Calculated properties

Compound; Space group; Case; Theory; Remark; Result; expt.
ScZr2Al; I4/mmm; -; TM; -; "average DOS within approximately ±0.2 eV of the Fermi level 1.105 states/eV per atom; Fermi-surface average of v_F 3.158 10⁵ m/s"; -
Na2Bi2O2SSe; P4mm; +1.5% uniaxial strain along [001]; BLYP; -; mean atomic volume 20.9 Å^3/atom; -
Cu2HgPbS4; I-42m; +2% biaxial strain in the (001) plane; mBEEF; -; "average DOS within approximately ±0.2 eV of the Fermi level 0.226 states/eV per atom; total energy per atom referenced to zero strain 2.383 meV atom⁻¹; ⟨σ_∥⟩ (tension positive) 1.109 GPa"; -
ScRhAg2; I4/mmm; -; GGA-PBEsol; -; intrinsic resistivity at 300 K 13.0 μΩ·cm; -
Ti3In3Al2; P-62m; -; SevenNet-l3i5 (machine-learned potential); without LO-TO splitting; highest Γ-point phonon frequency 293 cm-1; -
InGa2BSb4; Pm; +1% biaxial strain in the (001) plane; r²SCAN; -; "longest In bond length in the first coordination shell 2.803 Å; strain perpendicular to the (001) plane -0.496 %"; -
ZnCd2SeTe2; P3m1; -; GGA-PBEsol; -; incompressibility 45 GPa; -
ScTe; P-6m2; -; r²SCAN; -; Debye temperature from elastic constants 316.9 K; -
SnSeTe; C2/m; -; GGA-PBEsol; -; formation enthalpy -0.21 eV/atom; -
NiSi; Pmmn; on the lattice of NiAl; GGA-PBEsol; -; intrinsic resistivity at 300 K 13.4 μΩ·cm; NiSi (Pnma): resistivity = 20.3 μΩ cm (bulk material, depends strongly on preparation)
Cs2Pb2O3; I213; -; r²SCAN; -; mean atomic volume 27.1 Å^3/atom; -
YAg2Zn2; I4/mmm; -; WC; -; theoretical energy gap 0.00 eV; -
BaSr2Zn3O6; C2; at 1.5 GPa; GGA-PBEsol; -; "lowest optical-branch frequency at the BZ center (negative for an imaginary mode) 60.26 cm-1; mean electronic dielectric constant ε_∞ 4.099; direction-averaged n(0) 2.025"; -
SiSe2; P21/c; -; r2SCAN+D4; -; formation enthalpy -0.51 eV/atom; SiSe2 (Ibam): formation enthalpy = -180 kJ/mol (298 K, thermochemical tables)
NbPt4; I4/m; -; vdW-DF2; -; theoretical energy gap 0.00 eV; -
La4Pd2Zn3Ag3; Fmm2; -; SCAN+rVV10; -; formation enthalpy -0.54 eV/atom; -